DFT results

triclinic (PH₄)Cl·3HF (P1, #1) by DFT-HSE06 -> computed Eg 6.20 eV
tetragonal NNbV (P4/nmm, #129) by DFT-PBEsol -> computed Eg 0.00 eV
orthorhombic CSi (Cmc2₁, #36) by DFT-r2SCAN -> computed Eg 2.62 eV [measured: CSi (6-layer polytype, P63mc): band gap 3.02 eV (an indirect gap, less the exciton's binding energy, at 4.2 K, by photoluminescence)]
monoclinic Al₄GeO₈ (C2/m, #12) by DFT-HSE06 -> computed Eg 5.95 eV
TeO2 (P3221) by DFT-HSE06 -> computed Eg 2.39 eV [measured: TeO2 (amorphous): optical gap 3.37 eV]
rhombohedral Cl₂Li₂Se₂Sn (R3̄m, #166) by DFT-r2SCAN -> computed Eg 1.16 eV
monoclinic Ni₃Pd₄ (C2/m, #12) by DFT-r2SCAN -> computed Eg 0.00 eV
orthorhombic S₄Se₂Si₃ (Fdd2, #43) by DFT-HSE06 -> computed Eg 3.53 eV
W2Si3O12 (P1) by an optimally tuned hybrid with spin-orbit coupling -> computed Eg 4.07 eV
rhombohedral InO₂Y (R3m, #160) by TASK -> computed Eg 1.75 eV
PtIn2Se4 (I4/m) by G0W0 with spin-orbit coupling -> computed Eg 2.36 eV
monoclinic Ga₄Hf₃O₁₆Sn₂ (C2/m, #12) by DFT-HSE06 -> computed Eg 4.53 eV
monoclinic BiCs (P2₁/c, #14) by DFT-HSE06 -> computed Eg 0.71 eV
monoclinic AgCuO₂ (C2/m, #12) by DFT-r2SCAN -> computed Eg 0.00 eV
tetragonal BeGa₂N₄Sn (I4̄2m, #121) by DFT-HSE06 -> computed Eg 2.73 eV
rhombohedral Ba₃Ge₂La₂Se₄ (R3̄m, #166) by DFT-PBEsol -> computed Eg 0.00 eV
monoclinic AgGeNaS₃ (Cc, #9) by DFT-r2SCAN -> computed Eg 1.86 eV
orthorhombic Al₂O₅V (Cmcm, #63) by r²SCAN+U -> computed Eg 0.69 eV
rhombohedral O₆SiSn₂Ti (R3m, #160) by DFT-HSE06 -> computed Eg 1.73 eV
tetragonal As₈Mg₂Si₅ (P4̄, #81) by DFT-r2SCAN -> computed Eg 0.00 eV
tetragonal ordered Mg₀.₂₅Zn₀.₇₅SiP₂ (P4̄, #81) by an optimally tuned hybrid with spin-orbit coupling -> computed Eg 2.12 eV
MgGeP2 (P-4m2) by DD-RSH-CAM with spin-orbit coupling -> computed Eg 1.12 eV [measured: MgGeP2 (sphalerite, F-43m): band gap 2.0 eV]
Sr3Ca2YAlSn5O18 (P3) by DFT-HSE06 -> computed Eg 4.39 eV
Ca2Y3Te4F2 (P-3m1) by r²SCAN+rVV10 -> computed Eg 0.00 eV